DFT results

Task: estimate the DFT (r2SCAN) result for Y3Rh2B14 (space group P2/m).
Answer: ρ_calc 5.42 g cm⁻³, decomposition energy ΔEd (compound minus competing phases) 61 meV/atom, cohesive energy Ec 6.34 eV per atom and density of states at the Fermi energy 0.17 per eV per atom

Q: What does hybrid DFT (HSE06) give for mercury beryllium sulfide (HgBe₂S₃) (space group Cmc2₁)?
A: The theoretical band gap is 3.39 eV.

Task: estimate the hybrid DFT (HSE06) result for radium lead fluoride (RaPb₂F₆) (space group Immm).
Answer: theoretical band gap 5.69 eV

Q: What does r2SCAN, for the best-conducting or the mean polarisation give for BaTe3 (space group Cmcm)?
A: The lowest plasmon energy for the electric field along the most conductive direction or averaged over directions is 3.42 eV.

Task: estimate the DFT (r2SCAN) result for Lu3GaZr2F20 (space group C2/c).
Answer: ρ_calc 4.95 g cm⁻³, decomposition energy ΔEd (compound minus competing phases) 36 meV/atom and cohesive energy Ec 5.72 eV per atom

Q: What does DFT (r2SCAN) give for marcasite-type FeP2 (space group Pnnm)?
A: The ratio of the largest to the smallest principal lattice thermal conductivity at 300 K calculated with r2SCAN is 1.2, the r2SCAN phonon thermal conductivity κph in the direction of poorest heat conduction at 300 K is 73.66 W/(m·K), the average frequency-normalised phonon linewidth at 300 K (Boltzmann transport, r2SCAN) is 0.2 %, the max. principal κL (300 K, BTE, r2SCAN) is 88.93 W/(m·K), the Λ50 at 300 K (phonon BTE, r2SCAN) is 65.4 nm and the average LTC at 300 K excluding isotope scattering, from r2SCAN Boltzmann transport calculations is 82.56 W/(m·K).

Q: What does hybrid DFT (HSE06) give for sodium tungsten oxide (Na₄WO₅) (space group P1̄)?
A: The electronic dielectric constant is 3.02, the lowest optical phonon frequency at Γ is 54 cm-1 and the highest Γ-point phonon frequency including LO–TO splitting is 818 cm-1.

Q: What does DFT (r2SCAN) give for lithium beryllium hydride (Li₂BeH₄) (space group Pna2₁) (without spin polarization)?
A: The ρ_calc is 0.70 g cm⁻³ and the cohesive energy Ec is 2.65 eV per atom.

Q: What does DFT (r2SCAN) give for intermetallic Sc₂RuAg₂ (space group I4/mmm)?
A: The resistivity ρ at 300 K is 16.3 μΩ-cm.

Task: estimate the r2SCAN+rVV10 result for elpasolite Cs2NaLaCl6 (space group Fm-3m).
Answer: V/N 32.4 Å³ per atom

Task: estimate the hybrid DFT (HSE06) result for lithium zinc gallium oxide (LiZn₂GaO₄) (space group Pc).
Answer: theoretical minimum direct energy gap 3.74 eV

Q: What does r2SCAN+rVV10 give for rubidium gold phosphide (RbAu₂P) (space group P3̄m1)?
A: The V/N is 29.5 Å³ per atom.

Q: What does a calculation of effective masses (r2SCAN on HSE06's structure, without spin-orbit coupling) give for YInGe₂O₇ (space group C2)?
A: The ⟨mh*⟩ is 2.60 m_0, the DOS effective mass of electrons mde is 0.37 m_0, the smallest principal value of the conduction-band effective mass tensor is 0.35 m_0, the largest principal value of the conduction-band effective mass tensor is 0.39 m_0, the interband spacing to the next-higher band at the electron band edge is 2.95 eV and the density of states effective mass of holes mdh is 2.98 m_0.

Task: estimate the B3LYP result for copper chloride (Cu₃Cl₄) (space group I4̄2m).
Answer: net magnetization 0.02 Bohr magnetons per atom

Task: estimate the DFT (r2SCAN) result for K₃HTe (space group Pm3̄m).
Answer: ρ_calc 2.68 g cm⁻³, decomposition energy ΔEd (compound minus competing phases) -20 meV/atom and cohesive energy Ec 2.30 eV per atom

Task: estimate the DFT-PBEsol result for zirconium germanide (ZrGe) (space group Fm3̄m).
Answer: ρ_calc 6.87 g cm⁻³ and density of states at the Fermi energy 0.23 per eV per atom

Task: estimate the DFT (r2SCAN) result for strontium promethium aluminum oxide (Sr₂PmAlO₅) (space group P4mm).
Answer: formation enthalpy -3.35 eV per atom

Q: What does an optimally tuned hybrid (PBE-based) give for sodium copper phosphide (Na₃Cu₃P₂) (space group R3̄m)?
A: The tuned short-range Fock exchange fraction α is 21.2 % and the Wannier spread Ω of the orbital used for tuning is 3.22 Å².

Task: estimate the DFT-PBEsol result for LaCu₄PO (space group Cmcm).
Answer: smallest principal value of the plasma frequency tensor 0.39 eV, ωp (maximum over directions) 4.70 eV, square root of the Fermi-surface average of v_F² 5.41 10⁵ m/s, resistivity–MFP product 23.8 10⁻¹⁶ Ω m², resistivity times electron mean free path along the axis where the product is smallest 13.9 10⁻¹⁶ Ω m² and ρ × λ (worst-case axis) 880.2 10⁻¹⁶ Ω m²

Task: estimate the DFT (r2SCAN) result for Ca2MgPd3 (space group R-3m).
Answer: net magnetization 0.00 Bohr magnetons per atom

Q: What does r2SCAN+rVV10 give for Cs2BH4 (space group P3m1)?
A: The net magnetization is 0.00 Bohr magnetons per atom.

Task: estimate the r2SCAN+rVV10 result for intermetallic LaCu₂ (space group P6/mmm).
Answer: V/N 20.3 Å³ per atom
As measured, it has a volume of 20.76 Å³/atom (diffraction).

Task: estimate the r2SCAN+rVV10 result for NaBa2NH2 (space group P-3m1).
Answer: theoretical Kane energy EP of the lowest direct interband transition 0.06 eV and theoretical offset of the absorption edge above Eg 0.16 eV

Q: What does DFT (r2SCAN) give for Ca2ZrSi3O10 (space group P-1)?
A: The V/N is 11.4 Å³ per atom.